Computed values

As measured, CoBr2 (P-3m1) has an ordered moment of 2.86 μB (for Co, 4.2 K). When CdI2-type cobalt dibromide is calculated with rVV10, the spin contribution to the Co magnetic moment is 2.42 μB.

When BiMnO3 (C2/c) is measured, the highest zone-centre phonon is 628 cm⁻¹ (monoclinic distorted perovskite, single crystal, 10 K, infrared reflectivity). We ran BLYP on monoclinic bismuth manganese trioxide in C2/c (remark: without LO-TO splitting) and found that its highest phonon wavenumber at q = 0 (without LO–TO splitting) is 574 cm⁻¹.

Measurements on CsBr (Pm-3m) find a zone-centre TO phonon of 9.2 meV. When CsCl-type caesium bromide is calculated with r2SCAN+D3, the TO phonon wavenumber at the Brillouin zone centre is 74.4 cm⁻¹.

Experimentally, Cu2CdSnSe4 (I-42m) has a = 5.832 Å (tetragonal). When stannite copper cadmium tin selenide in I-42m is calculated with DFT (r2SCAN), the a-axis lattice constant is 5.854 angstrom and the c-axis length is 11.480 angstrom.

In the lab, Be2C (Fm-3m) shows a = 4.34 Å (CaF2 type). When Be2C (diberyllium carbide) in Fm-3m is calculated with vdW-DF3-opt2, the a-axis lattice constant is 4.315 angstrom.

Measurements on FeF2 (P42/mnm) find a C33 of 184 GPa (1.5 K). We ran vdW-DF2 on rutile iron difluoride and found that its C33 is 148 GPa, its C44 is 31.3 GPa and its C66 is 67.7 GPa.

When CsCl-type HfCo is calculated with rev-vdW-DF2, the magnetization M is 0.00 Bohr magnetons per atom.

When Ca2Ta2O7 (calcium pyrotantalate) in C2 is calculated with DFT (LDA), the calculated smallest direct band-gap energy Eg,dir is 3.48 eV.

Measurements on BaSnO3 (Pm-3m) find a shear modulus of 99.9 GPa (polycrystal, 95% dense, ultrasonic pulse-echo), a Young's modulus of 244 GPa (cubic, ceramic, 298 K, about 95% dense) and a Poisson's ratio of 0.22 (cubic, ceramic). We ran optB88-vdW on cubic BaSnO3 in Pm-3m and found that its aggregate shear modulus is 94.0 GPa, its isotropic Young's modulus is 231 GPa, its isotropic Poisson's ratio is 0.229, its C11 is 266 GPa, its C12 is 79.6 GPa and its C13 is 79.6 GPa.

Experiment gives Sb2Se3 (Pnma) a band gap of 1.18 eV (298 K). When orthorhombic Sb2Se3 in Pnma (on the r2SCAN+rVV10 structure) is calculated with r2SCAN+rVV10 with independent particles and G0W0's gap, where absorption reaches 1 per μm, the calculated optical gap is 1.55 eV.

When Mg2GeSe4 in Pnma is calculated with r2SCAN0, the a-axis lattice constant is 13.446 angstrom, the lattice parameter b is 7.821 angstrom and the c-axis length is 6.314 angstrom.

Experimentally, ThO2 (Fm-3m) has a shear modulus of 100.6 GPa (polycrystal, 298 K, resonance), a Young's modulus of 240 GPa (cubic), a Poisson's ratio of 0.28 (cubic), a C11 of 367 GPa (fluorite, single crystal, 300 K, ultrasonic pulse-echo) and a C12 of 106 GPa (fluorite, single crystal). When cubic thorium oxide is calculated with HSEsol, the aggregate shear modulus is 103 GPa, the isotropic Young's modulus is 267 GPa, the isotropic Poisson's ratio is 0.293, the C11 is 397 GPa, the C12 is 124 GPa and the C13 is 124 GPa.

In experiments on Ba2NiWO6 (Fm-3m), the volume is 13.12 Å³/atom (diffraction). When double perovskite barium nickel tungstate is calculated with r2SCANh, the cell volume per atom is 13.1 Å3/atom.

Experimentally, Rh (Fm-3m) has a longitudinal speed of sound of 6190 m/s, a transverse speed of sound of 3470 m/s and a Debye temperature of 512 K (compiled low-temperature limit). When Rh in Fm-3m is calculated with r2SCAN+D3, the longitudinal velocity of sound is 6.43 km s⁻¹, the transverse acoustic velocity is 3.67 km s⁻¹ and the Debye temp. is 507 K.

In the lab, EuIn2As2 (P63/mmc) shows a = 4.205, c = 17.887 Å (hexagonal). We ran r2SCANh on EuIn2As2 (europium indium arsenide) in P63/mmc and found that its a-axis lattice constant is 4.230 angstrom and its c-axis length is 17.944 angstrom.

We ran hybrid DFT (HSE06) on monoclinic samarium(III) phosphate (remark: of the electrons alone, at long wavelengths) and found that its n is 1.78 and its double refraction is 0.0651.

When HoIr (Pm-3m) is measured, the volume is 19.36 Å³/atom (diffraction). We ran vdW-DF-cx on the Ho-Ir compound HoIr in Pm-3m and found that its cell volume per atom is 19.1 Å3/atom.

In the lab, Be3Al2Si6O18 (P6/mcc) shows a volume of 11.64 Å³/atom (diffraction). We ran r2SCAN+rVV10 on Be3Al2Si6O18 beryl and found that its cell volume per atom is 11.6 Å3/atom.

As measured, EuMg2Sb2 (P-3m1) has a saturation moment per atom of 1.4 μB (trigonal CaAl2Si2-type, single crystal, in a saturating field, 1.8 K, isothermal magnetization up to 5.5 T). We ran PBE+D3 on EuMg2Sb2 (europium magnesium antimonide) in P-3m1 and found that its magnetization M is 1.40 Bohr magnetons per atom.

We ran optB88-vdW on BaMnF4 (barium manganese tetrafluoride) in Cmc21 and found that its C33 is 63.0 GPa, its C44 is 18.6 GPa and its C66 is 22.8 GPa.

When SbSeI in Pnma is calculated with r2SCAN0 (remark: the highest of several in any direction), the longitudinal optical phonon frequency at the Γ point is 240 cm⁻¹.

Experimentally, LiGaO2 (Pna21) has an electronic permittivity of 2.99 (along a, spectroscopic ellipsometry). We ran RPBE on LiGaO2 (lithium metagallate) in Pna21 and found that its high-frequency relative permittivity is 3.29.

In experiments on YbS (Fm-3m), a = 5.68 Å. We ran DFT (r2SCAN) on rock-salt ytterbium(II) sulfide in Fm-3m and found that its a-axis lattice constant is 5.587 angstrom.

Experiment gives CsLiSO4 (Pnma) a = 8.82, b = 5.456, c = 9.456 Å (diffraction, on the paper's own axes). We ran optB86b-vdW on CsLiSO4 (caesium lithium sulphate) in Pnma and found that its a-axis lattice constant is 8.561 angstrom, its lattice parameter b is 5.460 angstrom and its c-axis length is 9.601 angstrom.

We ran PBE0 on Pd2TiIn in Fm-3m and found that its cell volume per atom is 16.6 Å3/atom.

In the lab, SnTe (Fm-3m) shows a volume of 31.11 Å³/atom (diffraction). We ran rVV10 on rock-salt SnTe in Fm-3m and found that its cell volume per atom is 33.9 Å3/atom.

Experiment gives GaF3 (R-3c) a = 5.012, c = 12.99 Å (293 K, diffraction). We ran rev-vdW-DF2 on GaF3 in R-3c and found that its a-axis lattice constant is 4.938 angstrom and its c-axis length is 13.260 angstrom.

In the lab, CaMg2Bi2 (P-3m1) shows a = 4.724 Å (trigonal CaAl2Si2-type, 300 K, powder XRD). When the Ca-Mg-Bi compound CaMg2Bi2 in P-3m1 is calculated with BLYP, the a-axis lattice constant is 4.841 angstrom and the c-axis length is 7.882 angstrom.

When Ca3WO6 (P21/c) is measured, the formation enthalpy is -2930 kJ/mol (298 K, thermochemical tables). When double perovskite tricalcium tungstate is calculated with optB86b-vdW, the enthalpy of formation is -3.03 eV atom⁻¹.

In experiments on BiOCl (P4/nmm), the band gap is 3.19 eV. When tetragonal BiOCl in P4/nmm is calculated with PBE0, the calculated band gap is 4.29 eV.

We ran optB86b-vdW on USi2 (uranium disilicide) in I41/amd and found that its spin contribution to the U magnetic moment is 1.66 μB.

We ran HSEsol on BaZnF4 (barium zinc fluoride) in Cmc21 and found that its low-frequency dielectric constant is 12.5.